Q: What does r2SCAN meta-GGA give for monoclinic FeCa$_{2}$N$_{2}$ in #12?
A: The volume is 15.6 Å³/atom.

Q: What does DD-r2SCANH with spin-orbit coupling give for double perovskite UCaSr$_{2}$O$_{6}$?
A: The excess of the least direct gap over the band gap by DD-r2SCANH is 0.02 eV.

Q: What does r2SCAN+U give for trigonal NiBiIO$_{6}$ in #149?
A: The largest atomic moment is 1.69 μB, the magnetisation is 0.00 T and the lead of parallel spins over the best other order is -2 meV per magnetic atom.

Q: What does r2SCAN+rVV10 give for the (010) surface of In3SnI5 in P212121?
A: The surface energy is 0.22 J/m2.

Task: estimate the Boltzmann equation in r2SCAN result for monoclinic ZnSrB$_{2}$O$_{5}$ in #5.
Answer: share of the lattice thermal conductivity that is tunnelling between modes at 300 K by the Boltzmann equation in r2SCAN 8.54 %, ratio of the best direction's lattice thermal conductivity to the worst's at 300 K by the Boltzmann equation in r2SCAN 1.97, lattice thermal conductivity in its worst direction at 300 K by the Boltzmann equation in r2SCAN 2.12 W/(m K), mean width of the phonons, as a share of their frequency, at 300 K by the Boltzmann equation in r2SCAN 3.66 % and mean lattice thermal conductivity in r2SCAN at 300 K 2.97 W/(m K)

Q: What does r2SCAN meta-GGA give for cubic AlTaOs$_{2}$ in #225?
A: The shear modulus is 163 GPa and the Young's modulus is 412 GPa.

Q: What does r2SCAN meta-GGA give for tetragonal Sr$_{2}$NiMoO$_{6}$ (strontium nickel molybdate) in #87?
A: The largest atomic moment is 1.64 μB, the magnetisation is 0.00 T and the lead of parallel spins over the best other order is -33 meV per magnetic atom.
Experiment gives Sr2NiMoO6 (I4/m) an ordered moment of 1.88 μB (for Ni, at 20 K, by neutron diffraction, on a powder).

Task: estimate the r2SCAN+rVV10 result for orthorhombic TiBi$_{2}$O$_{5}$ in #36.
Answer: formation energy -2.12 eV/atom